Calculated properties

With HSE06, we obtain for Li2MgHgF6 (No. 146) a calculated smallest direct gap of 5.086 eV.

Calculations on Ga5PAs3Sb (No. 44) (on the lattice of Al5PAs3Sb) with HSEsol yield a calculated smallest direct gap of 1.001 eV.

Calculations on Cr7Ge (No. 200) (-0.5% biaxial strain in the (001) plane) with PET-OMat-S (machine-learned potential) yield a volume of 11.8 Å³ per atom.

Calculations on LaYO2BrI (No. 44) with r2SCAN+D3(BJ)-ATM yield a hole mass (harmonic mean over directions) of 0.859 m_e and an energy of mixing from Y2O2BrI and La2O2BrI in the P4mm structure of 13.06 meV/atom.

In the lab, GdScO3 (Pnma) shows a highest zone-centre phonon of 669 cm⁻¹ (single crystal, polarized Raman scattering at room temperature). Calculations on orthorhombic gadolinium scandate with PBEsol (remark: without LO-TO splitting) yield a highest zone-center phonon frequency of 654 cm⁻¹.

Calculations on LaLu2F3At6 (No. 8) with PET-MAD-S 1.6+D3(BJ) (machine-learned potential) yield a bulk modulus of 29 GPa.

Calculations on Pt6SiGe (No. 121) with rev-vdW-DF2 yield a calculated band gap of 0.00 eV.

Calculations on Hf2TiZr6Ag3 (No. 65) with r2SCAN yield a volume of 21.0 Å³ per atom.

Calculations on NiAu (P4/nmm) with OFR2 yield a net magnetic moment of 0.27 μB per atom.

With HISS, we obtain for TiAu5 (No. 65) a net magnetic moment of 0.19 μB per atom.

Calculations on SrCa2SSe2 (No. 71) (-2.4% biaxial strain in the (001) plane) with LDA (remark: without LO-TO splitting) yield a highest zone-center phonon frequency of 272 cm⁻¹.

Calculations on L12 titanium trialuminide with PET-OMAD-S (machine-learned potential) yield a volume of 15.4 Å³ per atom.

With r2SCAN, we obtain for Mg3CdO4 (Imm2) a hole mass (harmonic mean over directions) of 2.023 m_e.

In the lab, CdS (P63mc) shows a volume of 25.12 Å³/atom (diffraction). With r2SCAN, we obtain for wurtzite cadmium sulphide a volume of 25.4 Å³ per atom.

With HSE06, we obtain for Y3SiC (No. 221) a volume of 21.9 Å³ per atom.

With r2SCAN, we obtain for MnCr2Te4 (No. 2) a volume of 25.5 Å³ per atom.